Simulation summary

Compound, Symmetry, Method, Volume [Å³ per atom], experimental value
cubic PbTiO3, Pm-3m, DFT (PBE), 12.5, "PbTiO3 (P4mm): volume 12.68 Å³/atom (298 K, diffraction)"